Calculations on Ti3Ag2Ga (P4/mmm, #123) with LDA yield a volume of 15.4 Å³/atom.

With r2SCAN, we obtain for LaAg2InO4 (P-3m1, #164) a volume of 17.2 Å³/atom.

With PBEsol, we obtain for Hf3RuCd2 (P4/mmm) a volume of 19.2 Å³/atom.

With HSE06, we obtain for Zr3Ti3Zn2Si (P-62m, #189) a volume of 18.2 Å³/atom.

With Stillinger-Weber (force field), we obtain for ZnHgTe2 (P3m1, #156) a volume of 30.9 Å³/atom.

Calculations on Pd3Pt3Cu2 (Immm, #71) with HISS yield a volume of 14.2 Å³/atom.

Calculations on Rb2Sc2F4Br3Cl (I4mm, #107) (-1.5% biaxial strain in the (001) plane) with r2SCAN yield a volume of 24.2 Å³/atom.

Calculations on PbSnSe2 (P4/mmm, #123) with sX-LDA yield a volume of 27.3 Å³/atom.

Calculations on Zr2InAl (Cmmm, #65) with PBEsol yield a volume of 20.1 Å³/atom.

Calculations on PtMn (Pm-3m) with PBEsol (remark: not the ground state) yield a volume of 14.6 Å³/atom. As measured, PtMn (P4/mmm) has a volume of 14.66 Å³/atom (diffraction).

With PBEsol, we obtain for tantalum disilicide (Cmcm, #63) a volume of 14.7 Å³/atom. In experiments on TaSi2 (P6422), the volume is 14.47 Å³/atom (diffraction).

Calculations on La3FeSb (P4mm) with PET-OMat-S (machine-learned potential) yield a volume of 29.0 Å³/atom.